Calculated properties

Formula & Symmetry & expt. & Theory & Remark & Result \\
\hline
SrGa2Al6 & P4/mmm & - & r²SCAN & - & absolute value of the nuclear quadrupole coupling constant of gallium 2.48 MHz; highest NQR transition frequency for Ga 1.24 MHz \\
D019 Mg$_{3}$Al & - & - & r²SCAN & metallic, and in good metals electrons carry most of the heat & B/G 2.53; longitudinal sound velocity v$_{L}$ 6.06 km/s; transverse wave speed c$_{T}$ 3.08 km/s; average speed of sound 3.45 km/s; Debye temperature (Θ$_{D}$) 375 K; theoretical minimum κ$_{L}$ 0.90 W m-1 K-1 \\
Ce4TiO4S4 & C2/m & - & r²SCAN & - & ΔH$_{f}$ -2.99 eV atom⁻¹ \\
orthorhombic KYBeTe$_{3}$ & No. 63 & - & r2SCAN+rVV10 & - & potassium electric field gradient (V$_{zz}$) 0.33 ×10²¹ V/m²; η of the EFG at K 0.37; absolute value of the nuclear quadrupole coupling constant of potassium 0.483 MHz; highest NQR transition frequency for K 0.247 MHz; yttrium electric field gradient (V$_{zz}$) 3.37 ×10²¹ V/m²; η of the EFG at Y 0.40 \\
monoclinic K$_{2}$Pu$_{2}$VS$_{6}$ & No. 12 & - & r2SCAN+rVV10 & - & volume 26.0 Å³/atom \\
orthorhombic Sc$_{2}$Pt$_{3}$ & No. 43 & - & r²SCAN & - & avg. Bader charge (Sc) 1.68 e; avg. Bader charge (Pt) -1.12 e \\
monoclinic Ca$_{2}$Pd$_{2}$Sn$_{3}$ & No. 12 & - & r²SCAN & - & resistivity–mean free path product along the worst axis 20.7 ×10⁻¹⁶ Ω m² \\
monoclinic Rb$_{2}$Pb$_{2}$S$_{3}$ & No. 15 & - & r2SCAN+rVV10 & - & NN Pb–S separation 2.63 Å; NN Rb–S separation 3.23 Å \\
monoclinic NiAsTe$_{4}$ & No. 10 & - & r2SCAN+rVV10 & - & lightness (L*) 77; redness (a*) 0.00; CIELAB yellow-blue coordinate b* -6; CIELAB chroma C* 6 \\
tetragonal HfPtGa$_{5}$ & No. 123 & - & r²SCAN & metallic, and in good metals electrons carry most of the heat & B/G 3.32; longitudinal sound velocity v$_{L}$ 4.04 km/s; transverse wave speed c$_{T}$ 1.87 km/s; average speed of sound 2.11 km/s; Debye temperature (Θ$_{D}$) 243 K; theoretical minimum κ$_{L}$ 0.65 W m-1 K-1 \\
tetragonal Mn$_{3}$GeC & No. 140 & volume = 11.68 Å³/atom (diffraction) & r²SCAN & - & volume 11.6 Å³/atom \\
monoclinic Cu$_{3}$(TeO$_{3}$)$_{2}$Br$_{2}$ & No. 12 & - & r2SCAN+rVV10 & - & in-plane conduction-band effective mass 1.3 m₀; electron DOS effective mass 2.0 m₀; conduction band effective density of states N$_{c}$ at 300 K 7.3e+19 cm⁻³; CB1–CB2 separation within the CBM spin channel 0.07 eV; effective mass of holes 2.3 m₀; in-plane hole effective mass m*$_{h}$,∥ 1.7 m₀ \\